{"compound": "Sr3Co2O6", "space_group": "I4/mmm", "method": "PBEsol", "K0 [GPa]": 125}
{"compound": "C2NbZr", "space_group": "R3m", "method": "PBEsol", "K0 [GPa]": 258}
{"compound": "BaNi2O7Pb2", "space_group": "I4/mmm", "method": "SevenNet-0 (machine-learned potential)", "remark": "not the ground state", "K0 [GPa]": 128}
{"compound": "NbSbSi", "space_group": "P4/nmm", "method": "HSE06", "K0 [GPa]": 152}
{"compound": "Cu4InLu", "space_group": "F-43m", "method": "r2SCAN", "K0 [GPa]": 121}
{"compound": "ordered In0.25Ga0.25Al0.5P0.75Sb0.25", "space_group": "Cm", "method": "GFN1-xTB (tight binding)", "K0 [GPa]": 68}
{"compound": "SnSi4C5", "space_group": "I-4", "method": "PBEsol", "K0 [GPa]": 202}
{"compound": "At3Sc", "space_group": "Cmcm", "method": "PET-MAD-S 1.6+D3(BJ) (machine-learned potential)", "remark": "doubtful: it relaxed to a cell whose proportions differ from the given one's by over 8%", "K0 [GPa]": 22}
{"compound": "AgCuPdZn", "space_group": "P4mm", "method": "PBEsol", "K0 [GPa]": 144}
{"compound": "AsSn2Te", "space_group": "R-3m", "method": "LDA", "K0 [GPa]": 61}
{"compound": "Li4CaBi2", "space_group": "R-3m", "method": "PBEsol", "K0 [GPa]": 30}
{"compound": "zinc-blende MgSe", "method": "r2SCAN", "K0 [GPa]": 50, "lab value": "MgSe (Fm-3m): bulk modulus = 62.8 GPa (powder, energy-dispersive X-ray diffraction under pressure)"}
{"compound": "Cd3ZnSe2Te2", "space_group": "Amm2", "method": "LDA", "K0 [GPa]": 52}
{"compound": "Ca2NbO7Ta", "space_group": "Cm", "method": "SevenNet-0 (machine-learned potential)", "K0 [GPa]": 84}
{"compound": "BeS2SeZn2", "space_group": "P3m1", "method": "PBEsol", "K0 [GPa]": 78}
{"compound": "MoNbRhTa", "space_group": "F-43m", "method": "PBEsol", "K0 [GPa]": 244}